First-principles data

Mg2Sn5 (P4/mbm); WC (remark: doubtful); density of states within about 0.4 eV of the Fermi level: 0.455 states/eV per atom
monoclinic ZrPtSSe3 (Pm, monoclinic), nanosheet, 1-layer; r2SCAN+D3(BJ)-ATM (remark: doubtful); hole mass (harmonic mean over directions): 0.361 m_e
tetragonal Sc8InS4 (I4/m, tetragonal), neutral V(S) defect, relative to the pure elements, supercell of 26 atoms; PBEsol; formation energy: 4.40 eV
orthorhombic Ag2PO4 (001) (Fddd, orthorhombic), 5.9 Å thick; HSE06; density of states within about 0.2 eV of the Fermi level: 0.313 states/eV per atom
trigonal Pb5SnS4Se2 (10-10) (P-3m1, trigonal), 3.6 Å thick; WC; electron affinity: 3.65 eV
tetragonal HfNb5B4 (P4/m, tetragonal); HSE06; density of states within about 0.4 eV of the Fermi level: 0.332 states/eV per atom; energy of mixing from Nb3B2 and Hf3B2 in the P4/mbm structure: 21.41 meV/atom
tetragonal TiAu2Sn (P4/mmm, tetragonal), neutral V(Sn) defect, relative to the pure elements, supercell of 32 atoms; r2SCAN; formation energy: 1.72 eV
cubic NaPt3O4 (Pm-3n, cubic), Pd(Pt) defect, 1/12 substitution; r2SCAN+rVV10; density of states within about 0.4 eV of the Fermi level: 0.193 states/eV per atom
LaSO (Cmce), (110) surface, 10.7 Å film; HSE06@PBE; calculated band gap: 2.89 eV [lab value: LaSO (Cmce): optical gap = 2.56 eV (the onset of absorption within the sulphur pairs, at an unstated temperature, by diffuse reflectance, on a powder)]
In3S4 (P-1); rev-vdW-DF2; density of states within about 0.4 eV of the Fermi level: 0.204 states/eV per atom
rhombohedral NbSn2S6 (R-3, rhombohedral), nanosheet, 2-layer; HSE06+D3(BJ) (remark: doubtful: the cells may differ in a second way, such as a distortion that only some of them made, so their differences needn't come from the stated change); work function: 5.98 eV
orthorhombic S (P212121, orthorhombic), neutral V(S) defect (site 2 of 4), 32-atom supercell; HLE16; calculated widest gap near the Fermi level: 2.295 eV; calculated gap between filled and empty levels: 2.295 eV [lab value: undoped S (Fddd): band gap = 2.65 eV (direct)]
tetragonal Ba2Sr2Bi2S (I4/mmm, tetragonal); SOGGA; hole mass (harmonic mean over directions): 0.381 m_e
orthorhombic Cd2HgSe2Te (Imm2, orthorhombic), As(Te) defect, 1/5 substitution; r2SCAN; lattice constant a: 4.437 Å; lattice constant b: 4.361 Å; lattice constant c: 18.95 Å; mean distance from the doped site to its 4 nearest neighbours: 2.578 Å; change in volume per atom: -1.595 %
tetragonal Ti2NbGe2 (P4/mbm, tetragonal); SevenNet-0 (machine-learned potential); lowest optical phonon at the zone centre (negative if imaginary): 56.78 cm⁻¹
alpha-MgCl2 (R-3m); HSE06+D3; calculated smallest direct gap: 7.050 eV [lab value: band gap = 9.2 eV]
monoclinic Rb2CaBr4 (C2/m, monoclinic), S(Br) defect (next to 2 Ca), 1/20 substitution; WC; net spin moment of the cell: 1 μB; largest spin moment on one atom: 0.851 μB
La2TiMn3B4 (C222); PBEsol; volume: 14.0 Å³ per atom
Hf2TiCrN4 (I-4m2), (100) surface, 6.6 Å film; PBEsol (remark: doubtful); spin polarisation near the Fermi level: 25.57 %
Ca2ZnGa3Al4 (P-4m2); PBEsol (remark: doubtful); density of states within about 0.4 eV of the Fermi level: 0.244 states/eV per atom
TaW2Mo (P4mm), neutral Ta-on-W antisite (8-fold site), 32-atom cell; r2SCAN; density of states within about 0.4 eV of the Fermi level: 0.426 states/eV per atom
AgCNTe (Pnnm); r2SCAN; volume: 25.8 Å³ per atom
In2Al3GaP4As2 (C2); PET-OMAD-S (machine-learned potential); longitudinal speed of sound in a polycrystal: 5.416 km/s; transverse speed of sound in a polycrystal: 2.933 km/s; elastic Debye temperature: 343.9 K
hexagonal GeSi2C2Sn (P63mc, hexagonal), Sb(Sn) defect, 1/8 substitution; HSE06; density of states within about 0.4 eV of the Fermi level: 0.131 states/eV per atom